First-principles data

Task: estimate the PBEsol result for Ca₄SbTe₂Cl (I4/mmm, No. 139) (remark: doubtful).
Answer: mean electronic relative permittivity 7.114 and long-wavelength refractive index (mean over directions) 2.667

Task: estimate the PBEsol result for BeAl₂TeSe₃ (P1, No. 1).
Answer: mean electronic relative permittivity 6.962 and long-wavelength refractive index (mean over directions) 2.639

Q: What does r²SCAN give for Sr2Se3S3 (P1) (remark: doubtful)?
A: The mean electronic relative permittivity is 5.905 and the long-wavelength refractive index (mean over directions) is 2.430.

Task: estimate the PBEsol result for Ba₂La₂Ag₂SeS₅ (Cm, No. 8) (remark: doubtful).
Answer: mean electronic relative permittivity 7.130 and long-wavelength refractive index (mean over directions) 2.670

Q: What does r²SCAN give for BaTiP₂S₈ (P-3, No. 147) (remark: doubtful)?
A: The mean electronic relative permittivity is 8.864 and the long-wavelength refractive index (mean over directions) is 2.977.

Task: estimate the PBEsol result for CsRbAgSb (Ama2, No. 40) (+3% biaxial strain in the (001) plane, other dimensions held) (remark: doubtful).
Answer: mean electronic relative permittivity 6.902 and long-wavelength refractive index (mean over directions) 2.627

Task: estimate the r²SCAN result for BeCdSi₂P₄ (I-4, No. 82).
Answer: mean electronic relative permittivity 9.375 and long-wavelength refractive index (mean over directions) 3.062

Q: What does PBEsol give for HgMgS₂ (P3m1, No. 156) (remark: doubtful)?
A: The mean electronic relative permittivity is 6.794 and the long-wavelength refractive index (mean over directions) is 2.607.

Q: What does r2SCAN+D3(BJ) give for YBO₂S (Cmc2₁, No. 36)?
A: The mean electronic relative permittivity is 3.610 and the long-wavelength refractive index (mean over directions) is 1.900.

Q: What does r²SCAN give for BaSrZnO₂Br₂ (Cm, No. 8)?
A: The mean electronic relative permittivity is 3.508 and the long-wavelength refractive index (mean over directions) is 1.873.

Task: estimate the r²SCAN result for cubic BP.
Answer: mean electronic relative permittivity 8.742, long-wavelength refractive index (mean over directions) 2.957 and birefringence (extraordinary less ordinary index) 0.000
Measurements on it find an electronic permittivity of 8.6 (zincblende) and a refractive index of 3.25 (at 589 nm).

Task: estimate the AM05 result for CaGa₂SiN₄ (I-42m, No. 121) (at 3 GPa).
Answer: mean electronic relative permittivity 5.747, long-wavelength refractive index (mean over directions) 2.397 and birefringence (extraordinary less ordinary index) -0.047

Q: What does PBEsol give for CdZn4Te5 (Imm2) (remark: doubtful)?
A: The mean electronic relative permittivity is 9.087, the mean lattice thermal conductivity at 300 K is 7.734 W/(m K), the mean lattice thermal conductivity at 300 K with a single isotope of each element is 7.908 W/(m K) and the long-wavelength refractive index (mean over directions) is 3.014.

Q: What does PBEsol give for Sr₂SbBr (I4₁/amd, No. 141) (remark: doubtful)?
A: The mean electronic relative permittivity is 7.375 and the long-wavelength refractive index (mean over directions) is 2.716.

Task: estimate the PBEsol result for half-Heusler ZrRuTe (remark: doubtful).
Answer: mean electronic relative permittivity 17.21 and long-wavelength refractive index (mean over directions) 4.149

Q: What does PBEsol give for SrYAgTe₃ (Cmcm, No. 63) (remark: doubtful)?
A: The mean electronic relative permittivity is 9.804 and the long-wavelength refractive index (mean over directions) is 3.131.

Task: estimate the PBEsol result for GaAl4PAs4 (Imm2) (at 6 GPa) (remark: doubtful).
Answer: mean electronic relative permittivity 9.511 and long-wavelength refractive index (mean over directions) 3.084

Task: estimate the r²SCAN result for Ca₄AsSe₂Cl (I4/mmm, No. 139).
Answer: mean electronic relative permittivity 5.337 and long-wavelength refractive index (mean over directions) 2.310

Q: What does AK13 give for Rb₂GaF₅ (P4/mmm, No. 123)?
A: The mean electronic relative permittivity is 1.815, the long-wavelength refractive index (mean over directions) is 1.347 and the birefringence (extraordinary less ordinary index) is 0.023.

Task: estimate the r²SCAN result for Cs₂AgCl₇ (I4/mmm, No. 139) (+1.6% uniaxial strain along [001]) (remark: doubtful).
Answer: mean electronic relative permittivity 4.625 and long-wavelength refractive index (mean over directions) 2.151

Q: What does PBEsol give for Be₂Hg₂Se₃S (Pm, No. 6) (remark: doubtful)?
A: The mean electronic relative permittivity is 8.706 and the long-wavelength refractive index (mean over directions) is 2.950.

Task: estimate the GAM result for Sr₂HfPtO₆ (C2/m, No. 12) (-1.5% biaxial strain in the (001) plane).
Answer: mean electronic relative permittivity 5.506 and long-wavelength refractive index (mean over directions) 2.346

Q: What does r²SCAN give for SrPb₂O₂Cl₂ (C2/m, No. 12)?
A: The mean electronic relative permittivity is 3.925 and the long-wavelength refractive index (mean over directions) is 1.981.

Task: estimate the r2SCAN+D3(BJ) result for chalcopyrite MgSiP₂ (I-42d, No. 122) (+1% uniaxial strain along [110]).
Answer: mean electronic relative permittivity 7.730 and long-wavelength refractive index (mean over directions) 2.780
In experiments on unstrained MgSiP2 (I-42d), the electronic permittivity is 7.622 (single crystal, along c, ellipsometry).

Task: estimate the AM05 result for Li₂ClI (I-42d, No. 122) (+3% biaxial strain in the (001) plane).
Answer: mean electronic relative permittivity 2.898, long-wavelength refractive index (mean over directions) 1.702 and birefringence (extraordinary less ordinary index) 0.004

Task: estimate the r2SCAN+D4 result for K₂TeSOF₄ (Cm, No. 8).
Answer: mean electronic relative permittivity 2.331 and long-wavelength refractive index (mean over directions) 1.527

Task: estimate the r²SCAN result for Ca2Sn3O8 (C2/m).
Answer: mean electronic relative permittivity 3.442 and long-wavelength refractive index (mean over directions) 1.855

Task: estimate the PBEsol result for Be₂ZnCdSe₄ (I-4, No. 82).
Answer: mean electronic relative permittivity 6.863, long-wavelength refractive index (mean over directions) 2.620 and birefringence (extraordinary less ordinary index) -0.073

Task: estimate the PBEsol result for BaSnSSe (Pmm2) (remark: doubtful).
Answer: mean electronic relative permittivity 12.34 and long-wavelength refractive index (mean over directions) 3.513

Task: estimate the r²SCAN result for Na₃La₂AcTe₆ (C2/m, No. 12).
Answer: mean electronic relative permittivity 6.124 and long-wavelength refractive index (mean over directions) 2.475

Task: estimate the PBEsol result for AgGaC₄P₂N₂ (Cmm2, No. 35).
Answer: mean electronic relative permittivity 2.869 and long-wavelength refractive index (mean over directions) 1.694

Q: What does PBEsol give for K4SeTe (R-3m)?
A: The mean electronic relative permittivity is 3.468, the long-wavelength refractive index (mean over directions) is 1.862 and the birefringence (extraordinary less ordinary index) is 0.000.